DFT results

Formula & Space group & Case & lab value & Method & Remark & Result \\
\hline
In2Ga3Al2As7 & P1 & neutral In-on-Al antisite (site 2 of 2), 28-atom cell & - & HSE06 & - & theoretical max. energy gap near EF 1.301 eV; theoretical electronic gap between occupied and empty levels 1.301 eV \\
ordered Mg₀.₅Zn₀.₅S₀.₇₅Se₀.₂₅ & P3m1 & bromine substitutional on selenium, 1 in every 4, with +1.6% equibiaxial strain parallel to (0001) in the ordered crystal's frame & - & AM05 & doubtful: it includes the strain energy of another functional's geometry & energy of substitution 1.48 eV \\
Ru₂Ir & C2/m & (001) surface, 18.7 Å thin film & - & PBE & - & theoretical bandgap energy 0.00 eV \\
PbCdHgSeTe₂ & Cm & - & - & r2SCAN & - & effective mass of electrons 0.25 m_0 \\
ordered Hf₀.₅Zr₀.₅SSe & Cm & isolated sheet, 2-layer-thick film & - & r2SCAN+D3(BJ) & doubtful & effective mass of electrons 0.42 m_0 \\
Ti₂ZrS₃Se₃ & P3m1 & - & - & r2SCAN & - & density of states N(E) averaged over approximately EF ± 0.4 eV 0.198 states/eV per atom \\
Ru2PAs & Pmn21 & (010) surface, 5.6 Å film & - & PW91 & - & density of states N(E) averaged over approximately EF ± 0.2 eV 1.114 states/eV per atom \\
InAs (indium(III) arsenide) & - & - & longitudinal speed of sound = 4.28 km/s, transverse speed of sound = 2.35 km/s, Debye temperature = 248 K (cubic, 300 K) & MACE-MPA-0 (machine-learned potential) & - & polycrystalline longitudinal sound velocity 3.881 km/s; polycrystalline transverse sound velocity 1.966 km/s; Debye temperature from elastic constants 211.8 K \\
RbLaO2 & R-3m & (11-20) surface, 5.6 Å film & - & PBE+D3 & - & EA 1.35 eV \\
IrCoNiSi₆ & P3m1 & (112̄0) surface, 5.8 Å thin film & - & PBEsol & - & density of states N(E) averaged over approximately EF ± 0.2 eV 0.429 states/eV per atom \\
ilmenite magnesium metastannate & - & (112̄0) surface, 7.9 Å thin film & - & SevenNet-0+D3(BJ) (machine-learned potential) & - & surface energy 1.72 J m⁻² \\
orthorhombic magnesium silicon nitride & - & (100) surface, 10.6 Å thin film & bulk MgSiN2 (wurtzite-type superstructure, orthorhombic, Pna21): band gap = 5.6 eV (powder, X-ray absorption and emission spectroscopy) & PBE0@PBE & - & theoretical bandgap energy 4.24 eV \\
ordered InTe₀.₂₅Se₀.₂₅S₀.₅ & - & isolated sheet & - & PBE+D3(BJ) & - & theoretical max. energy gap near EF 1.390 eV; theoretical electronic gap between occupied and empty levels 1.390 eV \\
Al₂Cd & I4/mmm & (100) surface, 10.6 Å thin film & - & PW91 & - & density of states N(E) averaged over approximately EF ± 0.2 eV 0.389 states/eV per atom \\
ordered GaTe₀.₅Se₀.₅ & R3m & isolated sheet, number of layers: 1 & GaTe0.5Se0.5 (alloy, monoclinic, C2/m): band gap = 1.8 eV (nanostructure, photoluminescence) & HSE06@PBE & - & theoretical bandgap energy 1.99 eV \\
ordered AlAs₀.₅P₀.₅ & P2₁/m & - & - & LAK & - & E_f -0.36 eV/atom \\